[LDA] Ag-Au-Bi compound Ag4AuBi [C2]: V/N = 18 Å3/atom
[PBE0@PBE] ordered Ge0.5Si0.5O2 [Cmmm], (010) facet, thickness t = 12.4 Å: ionization energy = 9.6 eV
[PET-OMAD-S+D3(BJ) (machine-learned potential)] Zn6Ga2AlBN8 [P1]: formation energy per atom = -0.3 eV per atom
[PBE] ordered Sn0.125Ge0.875 [Pmm2], neutral hydrogen at an interstitial site (H_i), Sn-rich limit, 32-atom supercell: formation enthalpy = 1.2 eV
[r2SCAN+D3(BJ)-ATM] WSSe [Pm], sheet, 2 layers: cleavage energy E_cl = 0.3 J/m²
[r2SCANh] rutile titanium dioxide [P42/mnm], (110) facet, thickness t = 13.0 Å: calculated minimum direct energy gap = 3.351 eV; vs observed: bulk TiO2 (rutile, P42/mnm): smallest direct gap 3.2 eV
[AM05] ordered Sn0.5Si0.5C [P-4m2] (remark: doubtful: it includes the strain energy of another functional's geometry): E_mix (ref. SiC and SnC, both F-43m) = 100.1 meV atom⁻¹
[PBEsol] GaAlN2 [P3m1], neutral N vacancy (site 6 of 6), 48-atom cell (remark: doubtful): net spin magnetization integrated over the cell = 0.250 Bohr magnetons, maximum local spin moment = 0.015 Bohr magnetons
[PBE] titanium monosulfide [P63/mmc], (10-10) facet, thickness t = 8.3 Å (remark: doubtful: it includes the strain energy of another functional's geometry): surface energy per unit area = 1.1 J/m²
[PBEsol] potassium tantalum niobium oxide (K2TaNbO6) [Fm-3m], neutral tantalum antisite on the niobium site (Ta_Nb), 40-atom cell, μ_i = μ_i(pure element): formation enthalpy = -0.6 eV
[r²SCAN] nickel platinum silicide (NiPt3Si4) [Pm], arsenic at the silicon position (As_Si) (next to 1 Ni, 5 Pt and 2 Si), 12.5% As-doped: lattice constant a = 5.517 Å, unit-cell parameter b = 3.571 Å, c = 5.937 Å, ⟨d⟩ from the doped site to its 8 NNs = 2.637 Å, volumetric strain based on volume per atom = 2.111 %
[PBEsol] chalcopyrite copper gallium diselenide [I-42d], lead at the copper position (Pb_Cu), (001)-oriented, in-plane biaxial strain of -1.6%, 1 of 8 sites doped: substitutional energy = 1.9 eV
[PBEsol] C54 TiSi2 [Fddd], (001) surface, 6.4 Å film: avg. NN distance r_NN = 2.535 Å, film thickness (nucleus to nucleus) = 4.309 Å, closest atom–atom distance = 2.518 Å
[PBE+D3(BJ)] In3GaSe3S [P3m1], carbon at the gallium position (C_Ga), 1 of 4 replaced (remark: doubtful: the moment doesn't fit the electron count, so bands are partly filled on this k-mesh): net spin magnetization integrated over the cell = 0.556 Bohr magnetons, maximum local spin moment = 0.045 Bohr magnetons
[MACE-MPA-0 (machine-learned potential)] Sc5N4P [I4/m], (001) facet, thickness t = 4.8 Å: surface energy per unit area = 0.8 J/m²
[HSE06] NiPS4 [C2/m]: maximum local spin moment = 1.192 Bohr magnetons
[LDA] TaSnSe4 [P2/m], neutral Sn interstitial, 24-atom cell, from the pure elements (remark: doubtful: it includes the strain energy of another functional's geometry): formation enthalpy = 0.2 eV
[r²SCAN] ordered Sn0.2Si0.8C [I-4m2], neutral silicon antisite on the carbon site (Si_C) (site 3 of 3), calculated in a cell of 50 atoms: mean radial shift ⟨Δr⟩ of the defect's first neighbours (negative if inward) = 0.254 Å, max. displacement of host atoms = 0.271 Å
[PBE] alpha-diplatinum silicide, (100) facet, thickness t = 9.8 Å: workfunction = 5.3 eV; vs observed: Pt2Si (I4/mmm): work function 5.6 eV (approximate mid-value of reported values)
[PBEsol] TiSnO4 [Cmmm], (010) surface, 6.7 Å film: electron affinity = 5.2 eV
[HSE06@PBE] yttrium niobate [P2/c]: calculated E_g = 5.4 eV; vs observed: YNbO4 (monoclinic fergusonite, C2/c): band gap 4.55 eV (powder, UV-vis diffuse reflectance)
[PBEsol] ZnSiS3 [Cc], (010) facet, thickness t = 5.6 Å: ionization energy = 6.4 eV
[LDA] alpha-aluminum fluoride [R-3c], neutral aluminum-site vacancy (V_Al), calculated in a cell of 32 atoms: calculated largest energy gap near the Fermi level = 6.931 eV, calculated occupied-unoccupied gap = 0.160 eV; vs observed: undoped AlF3 (R-3c): band gap 11.0 eV (approximate value)
[PBEsol] cubic perovskite potassium magnesium fluoride, bismuth at the magnesium position (Bi_Mg), 25% Bi-doped: net spin magnetization integrated over the cell = 1 Bohr magnetons
[PET-OMat-S (machine-learned potential)] platinum digermanide [Pnnm]: V/N = 18 Å3/atom; vs observed: volume 17.39 Å³/atom (diffraction)
[LDA] Pb3Si2C [I-4m2], neutral silicon-site vacancy (V_Si), 30-atom cell, μ_i = μ_i(pure element): formation enthalpy = -0.7 eV
[LDA] WMoGeSi3 [Amm2], neutral W vacancy, 36-atom cell: density of states within about 0.4 eV of the Fermi energy = 0.149 states/eV per atom
[PBE] Sc2S2Se [I-4m2], (100) surface, 7.5 Å film (remark: doubtful: it includes the strain energy of another functional's geometry): surface energy per unit area = 0.3 J/m²
[vdW-DF-cx] W4S5SeTe2 [Cm], tantalum at the tungsten position (Ta_W) (site 2 of 4), 25% Ta-doped: calculated largest energy gap near the Fermi level = 0.223 eV, calculated occupied-unoccupied gap = 0.000 eV
[PET-MAD-S 1.6 (machine-learned potential)] Si3CGe2 [P3m1], (11-20) surface, 7.3 Å film: surface energy per unit area = 0.8 J/m²
[r²SCAN] Fe3Sn [P63/mmc], (0001) surface, 4.3 Å film (remark: doubtful: it includes the strain energy of another functional's geometry): surface energy per unit area = 1.3 J/m²
[LDA] tantalum lead sulfide (TaPbS2) [P63/mmc]: lattice constant a = 3.301 Å, c = 17.64 Å; vs observed: a = 3.3 Å (hexagonal)